First-principles data

compound; symmetry; system; method; remark; result; observed
Pt2AgAu5; I4/mmm, no. 139; ε_[110] = -3%, uniaxial; hybrid DFT (HSE06); -; computed energy gap 0.00 eV; -
Y2ScIn2; Immm; -; DFT-PBEsol; -; "longitudinal wave velocity of the polycrystalline aggregate 4.299 km s⁻¹; speed of sound (shear waves, polycrystal) 2.368 km s⁻¹; Debye temperature (elastic) 263.3 K"; -
La6AsP3Se2; C2, no. 5; +2.4% equibiaxial strain in (100); DFT-PBEsol; -; "average DOS within approximately ±0.4 eV of the Fermi level 0.351 states/eV per atom; energy relative to the unstrained structure 11.05 meV atom⁻¹; average in-plane stress (tensile positive) 2.659 GPa"; -
NbMo3Pd8; C2/m, no. 12; -; DFT (r2SCAN); without LO-TO splitting; highest-frequency Γ mode without LO–TO splitting 227 cm^-1; -
lithium platinate (Li2PtO3); C2/m, no. 12; -; DFT-PBEsol; -; computed Eg^dir 1.999 eV; band gap 2.3 eV (UV-visible reflectance)
Sn5S2Te3; Cm, no. 8; +1% equibiaxial strain in (001); DFT (r2SCAN); -; V/N 30.3 Å^3/atom; -
LuMn2Ge2; Fmmm, no. 69; -; DFT (r2SCAN); doubtful; V/N 17.5 Å^3/atom; -
TiNb5In2; I4/mmm, no. 139; -; DFT (r2SCAN); -; softest optical mode frequency at q = 0 (negative if unstable) 74.23 cm^-1; -
AgAl7; P2/m, no. 10; -; EAM (force field); -; V/N 16.6 Å^3/atom; -
Cd3BiI3; Pm, no. 6; -; PET-OMat-S (machine-learned potential); -; V/N 45.5 Å^3/atom; -
CdHgZn2S4; P-42m, no. 111; shear strain of +5.4% between the [110] and [001] directions; vdW-DF-cx; -; computed Eg^dir 0.998 eV; -
Ca2Pt5AuAl4; Cmmm, no. 65; ε_[001] = +1.5%, uniaxial; hybrid DFT (HSE06); -; V/N 18.0 Å^3/atom; -
Cu2MnI4; I-42m, no. 121; same cell size and shape as Cu2CoI4; DFT (LDA); -; maximum spin magnetic moment on a single atom 4.576 μB; -
ZrRh2Cu; P4/mmm, no. 123; -; PBEsol+SOC; -; computed energy gap 0.00 eV; -
BaSrCrTaO6; F-43m, no. 216; at 4 GPa; HSE12; not the ground state; maximum spin magnetic moment on a single atom 2.576 μB; -
Hf3TiPd2; P4mm, no. 99; -2.4% equibiaxial strain in (001); HSE12s; doubtful; energy relative to the unstrained structure 12.70 meV atom⁻¹; -
YZn2GaAl; Imm2, no. 44; -; DFT (r2SCAN); -; formation energy from the elements -0.50 eV/atom; -
SnSi5; I-4m2, no. 119; same cell size and shape as GeSi5; DFT (r2SCAN); -; "average nearest-neighbor distance ⟨dNN⟩ 2.343 Å; average distance from the Sn site to its 4 nearest neighbors 2.485 Å"; -
SrMn2Sb2; P-3m1, no. 164; -; DFT-PBEsol; not the ground state; net magnetization 1.33 Bohr magnetons per atom; -
TiZr2Al; I4/mmm, no. 139; -; DFT (r2SCAN); -; formation energy from the elements -0.26 eV/atom; -
ScInCO; P63mc; -; DFT-PBEsol; -; electron band mass 0.30 m0; -
Sn2PtS3Se3; Cm, no. 8; -; hybrid DFT (HSE06); -; computed Eg^dir 1.896 eV; -
In6BP4As3; R3m, no. 160; -; GFN1-xTB (tight binding); -; V/N 25.1 Å^3/atom; -
Co2HfGa; P4/mmm, no. 123; -3% equibiaxial strain in (001); MACE-MPA-0 (machine-learned potential); -; V/N 13.3 Å^3/atom; -
SrGaB2O6; R-3; -1% biaxial strain in the (0001) plane; hybrid DFT (HSE06); -; computed energy gap 0.00 eV; -
Ca2Ga4Se7S; Pm, no. 6; -; DFT (r2SCAN); -; "largest normal-mode wavenumber at the simulation cell's Brillouin-zone center 350.3 cm^-1; energy of mixing ΔE_mix (reference states: CaGa2S4 and CaGa2Se4, both in space group Cccm) 2.361 meV atom⁻¹"; -
Al5P3Sb2; R3m, no. 160; -4.5% equibiaxial strain in (10-10); DFT (r2SCAN); -; ε⊥ (normal to the (10-10) plane) 3.214 %; -
TiMoRu3Ni3; P4mm, no. 99; -; DFT-PBEsol; -; bulk modulus 260 GPa; -
Sr2PtPd3; R-3m, no. 166; -; BLYP; doubtful: it includes the strain energy of another functional's geometry; formation energy from the elements -0.78 eV/atom; -
CoNiGe4; R-3m; -; r²SCAN-L; doubtful: it includes the strain energy of another functional's geometry; formation energy from the elements -0.07 eV/atom; -
Mg4HgZnO6; P-3m1; -; vdW-DF3-opt2; -; V/N 10.3 Å^3/atom; -
Ba2CaZn; Cmm2; -; WC; -; average DOS within approximately ±0.4 eV of the Fermi level 1.194 states/eV per atom; -